DFT results

Q: What does r²SCAN give for NiSmB3C [I-42m, tetragonal]?
A: The room-temperature resistivity is 59.2 μΩ cm.

Task: estimate the r²SCAN result for the (105) surface of BaPd2Al2 [I4/mmm] (remark: perhaps lowered by a distortion).
Answer: E_surf 0.83 J/m2

Task: estimate the r²SCAN result for Zn3Sb2Se6 [I-43m].
Answer: net spin moment 0.00 μB per atom

Task: estimate the r2SCAN+rVV10 result for Ga4In6Te25 [C2/m, monoclinic].
Answer: formation enthalpy -0.29 eV per atom

Task: estimate the Boltzmann equation in the hybrid HSE06, with Ca's mass set to 112.4 result for V4CaO11 [Cmcm, orthorhombic] (temperature: 300, mass of: Ca, mass: 112.4).
Answer: coherence fraction κC/κL at 300 K (HSE06 phonon BTE, one element's mass changed) 26.00 %, 4ph share of the total scattering rate of heat-carrying phonons at 300 K (HSE06 phonon BTE, mass substitution on one element) 33.0 %, Λ50% of κL accumulation (300 K, BTE, HSE06, one element's mass changed) 2.5 nm, κL along a at 300 K (HSE06 BTE, one element's mass changed) 3.35 W/m-K, lattice thermal conductivity along the b axis at 300 K from the Boltzmann transport equation in HSE06 with the atomic mass of one element changed 0.60 W/m-K and HSE06 phonon thermal conductivity in the c direction at 300 K from the Boltzmann transport equation with the mass of one atomic species changed 1.36 W/m-K

Task: estimate the r²SCAN result for Th2Ca2C3 [I213, cubic].
Answer: formation enthalpy -0.08 eV per atom

Q: What does r²SCAN give for Pd7Fe5Se8 [Pm, monoclinic]?
A: The largest atom-resolved magnetic moment is 3.21 Bohr magnetons, the volume magnetization μ0M is 0.00 T, the magnitude of the spin polarization at the Fermi level is 0.00 % and the energy gain of the FM state over the most stable alternative spin configuration is -122 meV per magnetic atom.

Q: What does r²SCAN give for Ir2ScLu [Fm-3m, cubic]?
A: The volumetric mass density is 14.27 g/cm³, the decomposition energy ΔEd (compound minus competing phases) is 22 meV atom⁻¹, the atomisation energy per atom is 6.70 eV per atom and the DOS(EF) is 0.26 per eV per atom.

Q: What does HSE06 give for AlGaCu2O4 [C2/m, monoclinic]?
A: The calculated band gap Eg is 2.96 eV.
In the lab, CuAl0.5Ga0.5O2 (alloy, R-3m) shows a band gap of 2.84 eV (optical absorption).

Q: What does r²SCAN give for Ga3Fe2N5 [C2, monoclinic]?
A: The calculated band gap Eg is 1.64 eV.

Task: estimate the r²SCAN result for AgPtAl2O4 [P2/m].
Answer: formation enthalpy -2.15 eV per atom

Q: What does r2SCAN, of the electrons alone, at long wavelengths give for HfP2O7 [P21/c, monoclinic]?
A: The double refraction is 0.031 and the refractive index is 1.626.

Task: estimate the r2SCAN+rVV10 result for BiAl2In3Sb4 [R3m, rhombohedral].
Answer: formation enthalpy -0.16 eV per atom

Q: What does Boltzmann equation in PET-MAD, on a structure that the potential relaxed and DFT didn't give for HfPbO4 [P2/m, monoclinic] (temperature: 300)?
A: The κC/(κP + κC) at 300 K (phonon BTE, ML potential) is 4.69 %, the four-phonon scattering fraction for heat-carrying phonons at 300 K (BTE, MLIP) is 5.8 %, the thermal-conductivity-weighted median phonon mean free path at 300 K from the BTE with a machine-learning interatomic potential is 30.5 nm, the MLIP lattice thermal conductivity in the a direction at 300 K from the phonon BTE is 9.57 W/m-K, the κ_lat along the b axis at 300 K from the phonon Boltzmann equation with a machine-learned potential is 14.38 W/m-K and the κL along c at 300 K (MLIP-BTE) is 11.95 W/m-K.

Task: estimate the HSE06 result for MnGa2S4 [I-4].
Answer: calculated band gap Eg 3.52 eV
In experiments on it, the band gap is 3.47 eV (single crystal, in the basal plane, spectroscopic ellipsometry).

Q: What does PBE0, of the electrons alone, at long wavelengths give for Sr2TiGeO6 [Fm-3m]?
A: The double refraction is 0.000 and the refractive index is 2.091.

Q: What does r²SCAN give for ScNi2B2C [P4/mmm]?
A: The shear modulus is 104 GPa and the Young's modulus E is 269 GPa.

Task: estimate the r2SCAN0 result for Ba3SiO5 [Pa-3, cubic].
Answer: formation enthalpy -3.13 eV per atom

Task: estimate the r²SCAN result for MoRe2B6 [P63/mmc].
Answer: incompressibility 338 GPa

Task: estimate the r2SCAN+rVV10 result for CdMg2Ag2Se4 [R-3m, rhombohedral].
Answer: decomposition energy ΔEd (compound minus competing phases) 64 meV atom⁻¹

Task: estimate the r²SCAN result for Sn3Ti8Sr4BaO24 [Pmm2, orthorhombic].
Answer: volumetric mass density 5.05 g/cm³ and atomisation energy per atom 6.19 eV per atom

Task: estimate the PBEsol, for the best-conducting or the mean polarisation result for PdBa2 [P42/mnm, tetragonal] (wavelength: 633, thickness: 10) (remark: above a zero of ε1 at 0.27 eV that is too damped to count).
Answer: lowest plasmon energy ħω_p (highest-conductivity or averaged polarization) 6.63 eV

Q: What does r2SCAN+rVV10 give for ZnSiS3 [C2221]?
A: The formation enthalpy is -0.83 eV per atom.

Task: estimate the HSE06 result for LiTiPtGa [I-4m2].
Answer: net spin moment 0.00 μB per atom

Q: What does r2SCANh give for AlGaCdSiAs4 [I-4, tetragonal]?
A: The electronic contribution to the dielectric constant is 9.85, the frequency of the softest optical mode at the Brillouin-zone center is 69 1/cm and the highest Γ-point phonon frequency including LO–TO splitting is 411 1/cm.

Q: What does r2SCANh give for Bi2O3 [C2/m]?
A: The calculated band gap Eg is 2.03 eV.
As measured, Bi2O3 (β) has a band gap of 2.75 eV (powder, particles about 150 nm).

Task: estimate the r²SCAN result for an InNb6Sb(1 0 0) slab [Pm-3, cubic].
Answer: WF 4.05 eV

Q: What does AMSET without the carriers' screening of phonons (r2SCAN's bands fitted to HSE06's, with spin-orbit coupling) give for SnKSb [P63mc, hexagonal] (temperature: 600, bands: hse06, carriers: electrons, doping: 19)?
A: The n-type Seebeck coefficient S (10¹⁹ cm⁻³, 600 K, AMSET) is -363 μV/K, the peak n-type thermoelectric power factor S²σ at 600 K from AMSET is 38.6 μW/(cm K²), the AMSET power factor at 600 K and optimal electron doping along the most favourable axis is 43.3 μW/(cm K²), the AMSET n-type PF_best/PF_worst at 600 K and the optimal doping for the best axis is 1.5 and the maximum n-type thermoelectric figure of merit at 600 K for an assumed κL is 1.19.

Q: What does r²SCAN give for a VKO3(0 2 1) slab [Pma2, orthorhombic]?
A: The E_surf is 0.33 J/m2.

Task: estimate the phonons at Γ and the response to a field (r2SCAN+rVV10) result for Au6Sc5LuSb8 [I-4, tetragonal] (temperature: 600, bands: hse06, carriers: electrons, doping: 19).
Answer: total (electronic + ionic) dielectric constant passed to AMSET 37.8 and effective energy of the polar optical phonons 17 meV

Q: What does the Boltzmann equation for a metal (on r2SCAN's electron-phonon coupling, with PBEsol's spin-orbit correction) give for SnZr2 [P63/mmc, hexagonal] (spin-orbit: if heavy)?
A: The phonon-limited electrical resistivity at 300 K (r2SCAN, including any spin-orbit correction) is 50.84 μΩ cm, the phonon-limited resistivity at 300 K along the most conductive direction (r2SCAN, with any spin-orbit correction) is 27.17 μΩ cm, the resistivity along the most resistive direction divided by that along the least resistive (r²SCAN, any spin-orbit correction included) is 3.32, the r2SCAN electron mean free path at 300 K, including any spin-orbit correction is 11.4 nm, the Drude relaxation time at 300 K (r2SCAN, with any spin-orbit correction) is 35.4 fs and the electrical resistivity of a square nanowire 8 nm wide at 300 K (r2SCAN, with any SOC correction) is 49.8 μΩ cm.

Q: What does r²SCAN give for WCrO4 [C2/m, monoclinic]?
A: The calculated band gap Eg is 0.96 eV.